SnO (Pmn21)
functional: vdW-DF-cx
remark: doubtful: it relaxed to a cell whose proportions differ from the given one's by over 8%
heat of formation: -1.32 eV atom⁻¹
experiment: SnO (romarchite, P4/nmm): formation enthalpy -285.8 kJ/mol

Li2CdSiTe4 (I-4)
functional: PBEsol+D3(BJ)
heat of formation: -0.42 eV atom⁻¹

ordered Ge0.5625Si0.4375 (Pm)
functional: rSCAN
remark: doubtful: it includes the strain energy of another functional's geometry
heat of formation: 0.02 eV atom⁻¹

AuSn (Pm-3m)
functional: GGA-PBE
heat of formation: -0.01 eV atom⁻¹
experiment: AuSn (P63/mmc): formation enthalpy -30.5 kJ/mol, or -0.158 eV per atom (at 273 K, by metal solution calorimetry)

Hg4SSeTe2 (P3m1)
functional: r²SCAN
remark: doubtful
heat of formation: -0.17 eV atom⁻¹

Sn2Si3C4Ge (R3m)
functional: GGA-PBEsol
heat of formation: 0.42 eV atom⁻¹

Pb3Ge5 (P3m1)
functional: RPBE
remark: doubtful: it includes the strain energy of another functional's geometry
heat of formation: 0.24 eV atom⁻¹

ZrW3O8 (P-4m2)
functional: r²SCAN
remark: doubtful: it includes the strain energy of another functional's geometry
heat of formation: -2.26 eV atom⁻¹

KNaSe (F-43m)
functional: MACE-MPA-0 (machine-learned potential)
heat of formation: -1.05 eV atom⁻¹

Cr2OSI2 (Pmm2)
functional: rev-vdW-DF2
heat of formation: -0.89 eV atom⁻¹

B4P2AsSb (Pmm2)
functional: r²SCAN
heat of formation: -0.10 eV atom⁻¹

VGe2Sb (R3m)
functional: PET-OMat-S (machine-learned potential)
heat of formation: 0.19 eV atom⁻¹

cubic K3Bi
functional: GGA-PBEsol
heat of formation: -0.37 eV atom⁻¹
experiment: K3Bi (P63/mmc): formation enthalpy -226.5 kJ/mol, or -0.5869 eV/atom

Cd3SSeTe (P3m1)
functional: DFT-LDA
heat of formation: -0.50 eV atom⁻¹

CSi11 (Pmm2)
functional: DFT-LDA
remark: doubtful: it includes the strain energy of another functional's geometry
heat of formation: 0.12 eV atom⁻¹

LiV2O4 (Fd-3m), initial structure: Fd-3m
functional: GGA-PBEsol
remark: doubtful: it includes the strain energy of another functional's geometry
heat of formation: -2.33 eV atom⁻¹

ordered IrGe0.5Si0.5 (P2_1/m)
functional: r²SCAN
remark: doubtful: it includes the strain energy of another functional's geometry
heat of formation: -0.54 eV atom⁻¹

RuPdPtNi (Pmmm)
functional: GGA-PBE
heat of formation: 0.14 eV atom⁻¹

V2NiGaN (P4/mmm)
functional: BLYP
heat of formation: -0.51 eV atom⁻¹

LaYO3 (Cm)
functional: r²SCAN
heat of formation: -3.80 eV atom⁻¹

Sr2ZrMoO6 (P4/mmm)
functional: GGA-PBEsol
heat of formation: -2.89 eV atom⁻¹

CuIn2 (I4/mmm)
functional: GGA-PBE
heat of formation: 0.10 eV atom⁻¹

NbW3 (Fm-3m)
functional: SevenNet-l3i5 (machine-learned potential)
heat of formation: -0.07 eV atom⁻¹

In2SiF6 (Fm-3m)
functional: GGA-PBEsol
heat of formation: -2.54 eV atom⁻¹

GaAlNP (Pmm2)
functional: GGA-PBE
heat of formation: -0.48 eV atom⁻¹

TiZr2Al (R-3m)
functional: GGA-PBE
heat of formation: -0.17 eV atom⁻¹

AlB2-type NbB2 (P6/mmm)
functional: GGA-PBEsol
heat of formation: -0.79 eV atom⁻¹
experiment: formation enthalpy -60 kcal/mol, or -0.867 eV/atom (298 K)

Mn3Sb (Pm-3m)
functional: SevenNet-l3i5 (machine-learned potential)
heat of formation: 0.03 eV atom⁻¹

Sb3B5N8 (P3m1)
functional: PBE+D2
remark: doubtful: it includes the strain energy of another functional's geometry
heat of formation: 0.18 eV atom⁻¹

Na3InF6 (Fm-3m)
functional: r²SCAN
heat of formation: -2.83 eV atom⁻¹

CsV3SbO9 (Pmn2_1)
functional: PBE+U
heat of formation: -2.29 eV atom⁻¹

NbSn3S8 (R-3m)
functional: PW91
remark: doubtful: it includes the strain energy of another functional's geometry
heat of formation: -0.48 eV atom⁻¹